DFT results

Cd2ZnSe3 [P31m] / HISS / calculated lowest direct band-gap energy E_dir 2.098 eV; vs experimental value: Cd2ZnSe3 (alloy, P63mc): band gap 1.99 eV (295 K, photoluminescence)
ordered InTe0.5Se0.5 [R-3m], P_{Se} center, P doping level: 25% / LAK (remark: doubtful: the k-mesh, or the interpolation on it, may be too coarse) / density of electronic states g(E) within roughly 0.4 eV on either side of the Fermi level 0.355 states/eV per atom
BaBiSb [C2/c] / MACE-MPA-0 (machine-learned potential) / GH 4.46 GPa / Young's modulus E in the Hill approximation 12.88 GPa / enthalpy of mixing ΔH_mix from the Fd-3m end members BaBi2 and BaSb2 -0.048 meV per atom / Poisson's ratio (Hill) 0.444 / polycrystalline longitudinal sound velocity 2.456 km/s / isotropic aggregate VS 0.779 km/s
NiAgCu2(100) slab [I4/mmm], 9.3 Å thick film / PBEsol / γ_surf 1.73 J/m²
Ba2PtCuSb2 [P-6m2], neutral Va_{Sb} center (next to 3 Cu), 24-site supercell / r2SCAN / average nearest-neighbor outward relaxation at the defect site 0.408 Å / largest atomic shift in the host crystal 0.408 Å
NiCu2Zn3 [P-3m1] / r²SCAN+rVV10 / density of electronic states g(E) within roughly 0.4 eV on either side of the Fermi level 0.349 states/eV per atom
Nb2Ru6B(111) slab [Fm-3m], 4.5 Å thick film / r2SCAN / average nearest-neighbor distance 2.149 Å / separation of the film's two opposite outermost atomic planes 2.179 Å / minimum distance between any two atoms 2.033 Å
PdAg8 [I4/mmm], (100) surface, 8.6 Å film / PBEsol / γ_surf 1.24 J/m²
GeSiO4 [Cmmm], (010) surface, 6.1 Å film / r2SCAN / EA 4.99 eV
CaMg5Cu2 [Immm] / PET-MAD-S 1.6 (machine-learned potential) / average volume per atom 21.7 Å³/atom
InGaB2As4 [P1] / r2SCAN / calculated electronic band gap 0.43 eV
AgAlO2 [Pna21], (100) surface, 10.7 Å film / r2SCAN / EA 4.51 eV
ScAgSn(11-20) slab [P-6m2], 4.7 Å thick film / vdW-DF / density of electronic states g(E) within roughly 0.2 eV on either side of the Fermi level 1.096 states/eV per atom
Sc3SiS2 [Immm], neutral H interstitial, 30-atom cell, from the pure elements / AM05 (remark: doubtful: it includes the strain energy of another functional's geometry) / E_form 0.32 eV
Ac2PH2Br [P-3m1], neutral Va_{P} center, 24-site supercell / r2SCAN / average nearest-neighbor outward relaxation at the defect site -0.025 Å / largest atomic shift in the host crystal 0.089 Å
SmRuGe [P4/nmm] / r2SCAN / net spin moment 2.00 μ_B/atom
NbW6Mo [P4/mmm], neutral Va_{W} center (site 2 of 3), 32-atom simulation cell, with respect to the elemental phases / r2SCAN / E_form 4.79 eV
Ti4Mo3Al9 [P4/mmm], Mg_{Ti} center (site 2 of 3), site fraction 1/8 / r2SCAN / energy of substitution 0.95 eV
Mg4Pd3Au(11-20) slab [R-3m], 4.5 Å thick film / PBEsol / calculated electronic band gap 0.00 eV
Co2HfSi2 [I4/mmm], Ir substituting for Hf, 11.1% Ir / LAK / density of electronic states g(E) within roughly 0.4 eV on either side of the Fermi level 0.444 states/eV per atom
MgYAu2 [P4/mmm] / HSE12 / density of electronic states g(E) within roughly 0.4 eV on either side of the Fermi level 0.363 states/eV per atom
Cd6S2Se3Te [P31m] / PBEsol / electron band mass 0.07 m₀
RuCo3 [P-6m2], neutral Va_{Ru} center, 36-site supercell / PBEsol / density of electronic states g(E) within roughly 0.4 eV on either side of the Fermi level 1.178 states/eV per atom / spin polarization around the Fermi energy -15.37 % / maximum local spin moment 1.677 μB
Ba3Pd2Ge4 [C2/m] / HSE06 (remark: doubtful: it includes the strain energy of another functional's geometry) / enthalpy of formation -0.72 eV per atom
Ta2Pd3(110) slab [I4/mmm], 7.9 Å thick film / HSE06 / calculated electronic band gap 0.00 eV
Nb3Cr [Fm-3m] / HSE06 / density of electronic states g(E) within roughly 0.4 eV on either side of the Fermi level 0.966 states/eV per atom
Ti4Co3(0001) slab [P63/m], 8.4 Å thick film / vdW-DF-cx / workfunction 3.59 eV
Ta6W5Al [Immm] / PBEsol / θD from the mean sound velocity 313.4 K
RhSn4 [C2/m], neutral Va_{Rh} center, 30-site supercell / PBEsol / density of electronic states g(E) within roughly 0.4 eV on either side of the Fermi level 0.438 states/eV per atom
Sr4Ag(001) slab [I4/m], 4.0 Å thick film / rev-vdW-DF2 (remark: doubtful: it includes the strain energy of another functional's geometry) / γ_surf 0.50 J/m²
MnGa2O4(010) slab [C2/m], 6.0 Å thick film / PBEsol (remark: not the ground state) / EA 4.04 eV
SrPdAgSi2 [I-4m2] / r2SCAN / density of electronic states g(E) within roughly 0.4 eV on either side of the Fermi level 0.404 states/eV per atom